Q: What does ωB97X give for InAl$_2$P$_2$As (space group P3m1)?
A: The theoretical band gap is 6.51 eV.

Task: estimate the mBJ result for AgCdAsS$_4$ (space group I$\bar{4}$) (in the AgZnAsS$_4$ lattice).
Answer: theoretical band gap 2.23 eV

Q: What does DFT-HSE06 give for Cu$_2$In (space group P4/nmm)?
A: The theoretical band gap is 0.00 eV.

Task: estimate the PBE0-1/3 result for LiYI$_4$ (space group P2/m).
Answer: theoretical band gap 4.47 eV

Task: estimate the r2SCAN+rVV10 result for SiSTe (space group R-3m).
Answer: theoretical band gap 0.00 eV

Q: What does DFT-HSE06 give for YPtGe (space group P6$_3$mc) (remark: doubtful)?
A: The theoretical band gap is 0.00 eV.

Q: What does optB88-vdW give for Y$_2$ZnIn (space group I4/mmm)?
A: The theoretical band gap is 0.00 eV.

Task: estimate the DFT-HSE06 result for MgTiPdIn (space group P4mm).
Answer: theoretical band gap 0.00 eV

Q: What does DFT-r2SCAN give for Ba2TiSnO6 (space group Fm-3m)?
A: The theoretical band gap is 3.40 eV.

Q: What does DFT-HSE06 give for Fr$_2$CuAgTiTe$_4$ (space group C222)?
A: The theoretical band gap is 1.76 eV.

Task: estimate the DFT-HSE06 result for Mg$_3$Cd$_3$Se$_5$Te (space group P3m1) ([0001] axis strained uniaxially by -0.8%).
Answer: theoretical band gap 1.41 eV

In the lab, Pb2WO5 (C2/c) shows a band gap of 3.4 eV (powder, UV/Vis reflectance edge).
Task: estimate the SOGGA result for Pb$_2$WO$_5$ (space group C2/c).
Answer: theoretical band gap 1.54 eV

Q: What does DFT (LDA) give for Mg$_6$LaZr (space group P4/mmm)?
A: The theoretical band gap is 0.00 eV.

Q: What does DFT-HSE06 give for antiperovskite Ni$_3$ZnC (+1.6% (001) biaxial strain)?
A: The theoretical band gap is 0.00 eV.

Q: What does r2SCAN+D4 give for Ba$_2$MgO$_3$ (space group Immm)?
A: The theoretical band gap is 2.39 eV.

Task: estimate the DFT-HSE06 result for Na3BiS4 (space group I-43m) (on the lattice of Na3SbS4).
Answer: theoretical band gap 1.97 eV

Task: estimate the HISS result for Ir$_4$As$_4$TeSe$_3$ (space group R3).
Answer: theoretical band gap 2.23 eV

Task: estimate the HSE12s result for Ta$_2$V$_3$W (space group R$\bar{3}$m).
Answer: theoretical band gap 0.00 eV

Q: What does DFT-HSE06 give for ZrTaVSi6 (space group P2)?
A: The theoretical band gap is 0.00 eV.

Task: estimate the WC result for Y2MgAl (space group P4/mmm).
Answer: theoretical band gap 0.00 eV

Task: estimate the optB86b-vdW+SOC result for BaMn$_2$NAs (space group I4mm).
Answer: theoretical band gap 0.00 eV

Measurements on SnS2 (P-3m1) find a band gap of 2.34 eV (indirect absorption edge at 5-300 K).
Task: estimate the N12-SX result for stannic sulfide (SnS$_2$) (space group R$\bar{3}$m).
Answer: theoretical band gap 2.32 eV

Task: estimate the DFT-HSE06 result for BeCN$_2$ (space group I$\bar{4}$2d).
Answer: theoretical band gap 5.80 eV

Q: What does SOGGA give for La$_2$Au$_4$ZnGaIn$_2$ (space group C222)?
A: The theoretical band gap is 0.00 eV.

Q: What does DFT-r2SCAN give for Cu2CdVS2Se2 (space group Fmm2) (on the lattice of Cu2CdSnS2Se2)?
A: The theoretical band gap is 0.00 eV.

Task: estimate the HISS result for Zr$_4$MoAl$_3$ (space group I4/mmm).
Answer: theoretical band gap 0.00 eV

Task: estimate the DFT-HSE06 result for Al$_4$AsS$_3$ (space group I4/mmm).
Answer: theoretical band gap 0.00 eV

Q: What does DFT-HSE06 give for B$_4$SbAs$_3$ (space group P$\bar{4}$3m)?
A: The theoretical band gap is 1.63 eV.

Q: What does OFR2 give for HgSnSe (space group Cmme)?
A: The theoretical band gap is 0.00 eV.

Task: estimate the MN12-SX result for LiCdSBr (space group P3m1).
Answer: theoretical band gap 2.77 eV

Q: What does SCAN give for CrRu$_2$Ga (space group Fm$\bar{3}$m)?
A: The theoretical band gap is 0.00 eV.

Q: What does DFT (LDA) give for Cs$_2$Sn$_2$O$_3$ (space group R$\bar{3}$m)?
A: The theoretical band gap is 0.69 eV.